Mo2WTaN4 (space group P3m1, trigonal), neutral Mo_W defect, 32-atom supercell by DFT-PBE => DOS within ~0.4 eV of E_F 0.679 states/eV per atom
Si4CGe3 (space group Amm2), neutral Si vacancy (next to 2 C), 32-atom cell, from the pure elements by MACE-MPA-0 (machine-learned potential) => E_f 1.33 eV
ZnGaScO4 (space group R3m, rhombohedral), (11-20) surface plane, slab thickness = 4.9 Å by MACE-MPA-0 (machine-learned potential) => E_surf 1.14 J/m²
NiCu3 (space group Pm-3m, cubic), (111) surface plane, slab thickness = 4.1 Å by DFT-PBEsol => E_surf 1.82 J/m²
Li2CuO2 (space group Immm), (010) surface, 5.6 Å film by DFT-r2SCAN => E_vac − E_VBM 3.91 eV
ZrHfO4 (space group Cmmm, orthorhombic), (100) surface plane, slab thickness = 6.8 Å by AM05 (remark: doubtful: it includes the strain energy of another functional's geometry) => E_surf 0.81 J/m²
Al2O3 (space group Pnnm, orthorhombic) by DFT-PBE => volume per atom 13.8 Å^3/atom; vs experiment: Al2O3 (R-3c): volume = 8.50 Å³/atom (diffraction)
BiSbSeTe2 (space group R3m, rhombohedral), nanosheet, 3L by rev-vdW-DF2 (remark: doubtful) => conduction band minimum below the vacuum level 4.74 eV
W2Si3C5 (space group R3m, rhombohedral), In_Si defect (site 2 of 3), sublattice concentration 1/12 by optB86b-vdW (remark: doubtful: it includes the strain energy of another functional's geometry) => substitution energy 3.19 eV
VTaN (space group P4/nmm, tetragonal), neutral Vac_Ta defect, 24-atom supercell by SCAN => DOS within ~0.4 eV of E_F 0.502 states/eV per atom
CoRuSi2, film, in (001) orientation,, roughly 9 angstroms thick by DFT-PBEsol => work function φ 4.57 eV
PtRb2C2 (space group P-3m1, trigonal) by DFT-PBE => cell length a 5.467 angstrom, unit-cell parameter c 5.247 angstrom; vs experiment: a = 5.369, c = 5.224 Å (diffraction)
Ni3RhCu2Al2 (space group Fmm2) by DFT-PBEsol => average nearest-neighbor distance around Rh (CN = 12) 2.563 angstrom
Ta2HfGe6 (space group C222, orthorhombic), (001) surface plane, slab thickness = 20.5 Å by r2SCAN+rVV10 (remark: doubtful: it includes the strain energy of another functional's geometry) => E_surf 2.27 J/m²
C (space group Fd-3m, cubic), N_C defect, sublattice concentration 1/54 by DFT-PBE => cell length a 3.578 angstrom, average bond length at the dopant site (4 nearest neighbors) 1.605 angstrom, relative variation of the volume per atom 0.365 %
CdZn5 (space group P-6m2), In substituting for Zn (site 3 of 3), 1 in 20 by revTPSS => DOS within ~0.4 eV of E_F 0.298 states/eV per atom
ScInN2 (space group P3m1), neutral In vacancy, under -2% of biaxial strain in the (0001) plane, 36-atom cell by DFT-PBEsol => calculated widest band gap in the vicinity of the Fermi level 1.072 eV, calculated E_gap (HOMO-LUMO) 0.150 eV
PtIrSi2 (space group Pmn2_1, orthorhombic) by vdW-DF-cx (remark: doubtful: it includes the strain energy of another functional's geometry) => formation enthalpy -0.74 eV per atom
NiPdSi2 (space group Pmc2_1, orthorhombic), (010) surface plane, slab thickness = 5.8 Å by DFT-PBE => DOS within ~0.2 eV of E_F 0.570 states/eV per atom
YCaNa3Se4 (space group P-43m, cubic), neutral V_Y defect, 36-atom supercell by DFT-r2SCAN => total spin magnetic moment of the cell 3 μB, largest on-site spin moment 0.308 μB
Ga5P2As2Sb (space group R3m, rhombohedral) by DFT-PBE => lowest optical phonon frequency at Γ (imaginary shown as negative) 36.98 1/cm
AgCsF3 (space group I4/mcm, tetragonal) by BLYP => DOS within ~0.4 eV of E_F 0.254 states/eV per atom
AgYTe2 (space group P-42_1m, tetragonal), (100) surface plane, slab thickness = 3.5 Å by DFT-PBEsol => E_vac − E_VBM 5.02 eV
HgCsF3 (space group P4/mmm, tetragonal), neutral H_i defect, biaxial ε_∥ = +2% on (001), 30 atoms/cell by HSE06@PBE => calculated widest band gap in the vicinity of the Fermi level 2.359 eV, calculated E_gap (HOMO-LUMO) 2.359 eV, total spin magnetic moment of the cell 1 μB, largest on-site spin moment 0.249 μB